{"compound": "Ba2BiNbO6", "space_group": "C2/m", "method": "MACE-MPA-0 (machine-learned potential)", "average volume per atom [A^3/atom]": 16.4}
{"compound": "Ir8Si (iridium silicide)", "space_group": "I4/mmm", "system": "using the Ni8Si cell parameters", "method": "r2SCAN", "average distance from each atom to its closest neighbor [angstrom]": 2.415, "mean bond length between the Ir site and its 12 nearest neighbours [angstrom]": 2.458}
{"compound": "Ag-Bi compound Ag3Bi2", "space_group": "C2/m", "method": "MACE-MPA-0 (machine-learned potential)", "formation enthalpy [eV/atom]": 0.08}
{"compound": "HfS2", "space_group": "P42/nmc", "method": "HSE06", "theoretical smallest valence-to-conduction band gap at the same k-point [eV]": 1.569, "hole effective mass (harmonic mean over directions) [m_0]": 0.418}
{"compound": "C14H24N2NiO15P4", "space_group": "C2/c", "method": "r²SCAN+rVV10", "average volume per atom [A^3/atom]": 9.2, "lab value": "volume 9.56 Å³/atom (293 K, diffraction)"}
{"compound": "fergusonite LuNbO4", "space_group": "C2/c", "method": "PBEsol", "average volume per atom [A^3/atom]": 11.7}
{"compound": "Ca2MnI6 (calcium manganese iodide)", "space_group": "P-31m", "system": "under an applied pressure of 2 GPa", "method": "r²SCAN+rVV10", "net magnetization [μB per atom]": 0.56}
{"compound": "C11H24Cl6Ga2Te2", "space_group": "P-1", "method": "r²SCAN+D3(BJ)-ATM", "remark": "doubtful: the cell isn't fully relaxed", "formation enthalpy [eV/atom]": -0.39}
{"compound": "Lu3NbO7", "space_group": "Cmcm", "method": "DD-RSH-CAM+SOC", "theoretical smallest valence-to-conduction band gap at the same k-point [eV]": 5.478, "lab value": "Lu3NbO7 (alloy, Fm-3m): band gap 3.8 eV (absorption edge in optical transmission)"}
{"compound": "Nb2Si2CGe3", "space_group": "Cmm2", "method": "PET-MAD-S 1.6 (machine-learned potential)", "remark": "without LO-TO splitting", "highest optical phonon frequency at Γ [cm^-1]": 739}
{"compound": "GeH2Br2", "space_group": "C2/m", "method": "AFQMC", "E_coh per atom [eV/atom]": 2.626}
{"compound": "Hf-Pt-Pd-Al compound Hf3Pt2PdAl3", "space_group": "P-62m", "method": "SevenNet-l3i5 (machine-learned potential)", "remark": "without LO-TO splitting", "highest optical phonon frequency at Γ [cm^-1]": 270}
{"compound": "Ta5Mn4Co", "space_group": "P4/mmm", "method": "PBEsol", "polycrystalline transverse sound velocity [km/s]": 2.681, "elastic Debye temperature θ_D [K]": 371.9}
{"compound": "Ru3Ge4 (ruthenium germanide)", "space_group": "R-3m", "method": "PBEsol", "average volume per atom [A^3/atom]": 15.9}
{"compound": "Ba2Pt2Pd2P3 (barium platinum palladium phosphide)", "space_group": "I-4m2", "method": "PBEsol", "average volume per atom [A^3/atom]": 19.7}
{"compound": "W-Cr-Mn compound W2CrMn", "space_group": "Fm-3m", "method": "PBEsol", "remark": "without LO-TO splitting", "highest optical phonon frequency at Γ [cm^-1]": 294}